Computed values

| Formula | Space group | System | Theory | Result | experiment |
|---|---|---|---|---|---|
| Cs<sub>2</sub>AuPO<sub>4</sub> | C2/m | - | HSE | calculated minimum direct band gap 3.86 eV | - |
| bismuth titanium oxide (Bi<sub>2</sub>Ti<sub>2</sub>O<sub>7</sub>) | P3<sub>1</sub> | - | r²SCAN | bulk modulus K 113 GPa | - |
| ZnAl<sub>3</sub>SiN<sub>5</sub> | Cm | - | r²SCAN | crystal density 3.91 g/cm³; formation energy with respect to competing phases 69 meV atom⁻¹; atomisation energy per atom 5.38 eV/atom | - |
| calcium cobalt oxide (CaCo<sub>5</sub>O<sub>10</sub>) | Cc | - | r2SCAN+U | maximum atomic magnetic moment μ<sub>max</sub> 1.03 μB; μ_0M_s 0.00 T; lowest energy among non-FM spin configurations, referenced to FM -17 meV per magnetic atom | - |
| Mn-Ni-Zn compound Mn<sub>3</sub>Ni<sub>2</sub>Zn | C2/m | (3 1 0) surface plane | r²SCAN | surface energy γ 1.64 J/m2 | - |
| Zn2Sb3As | P41 | - | r²SCAN | crystal density 5.45 g/cm³; formation energy with respect to competing phases 28 meV atom⁻¹; atomisation energy per atom 2.34 eV/atom | - |
| V<sub>6</sub>ON<sub>5</sub> | P-62m | - | GGA-PBEsol | crystal density 6.48 g/cm³; formation energy with respect to competing phases 12 meV atom⁻¹; DOS at the Fermi level 0.22 per eV per atom | - |
| AgNbO3 | R3c | - | G0W0 with spin-orbit coupling | calculated band gap 3.54 eV | AgNbO3 (Pbcm): band gap 2.8 eV (polycrystal, UV-vis absorption) |
| AgAlSnSe4 | I-4 | - | r2SCAN+rVV10 | bulk modulus K 35 GPa | - |
| sodium silver copper oxide (Na<sub>2</sub>AgCu<sub>3</sub>O<sub>6</sub>) | C2/m | - | Slack's formula on r2SCAN+U's elastic constants | Slack-model lattice thermal conductivity κ<sub>L</sub> at 300 K 1.4 W/m·K | - |
| titanium copper germanide (TiCuGe) | Pnma | (2 1 0) surface plane | r2SCAN+rVV10 | surface energy γ 1.72 J/m2 | - |
| ordered Ga<sub>0.5</sub>Al<sub>1.5</sub>O<sub>3</sub> | Cm | temperature: 300, grain: 20 | r²SCAN | largest principal value of the r2SCAN BTE lattice thermal conductivity tensor at 300 K 29.16 W/m·K; isotope-pure κ<sub>ph</sub> at T = 300 K, averaged over directions (BTE, r2SCAN) 22.02 W/m·K; proportion of heat-carrying phonon scattering due to four-phonon interactions in an r2SCAN BTE calculation at 300 K 3.2 %; MFP below which phonons contribute 50% of κ<sub>lat</sub> at 300 K (r²SCAN, BTE) 66.8 nm; phononic thermal conductivity κ<sub>ph</sub> parallel to the crystallographic a axis at 300 K from the BTE at the r2SCAN level 16.13 W/m·K; b-axis lattice thermal conductivity at 300 K from the Boltzmann transport equation with r2SCAN 29.16 W/m·K | - |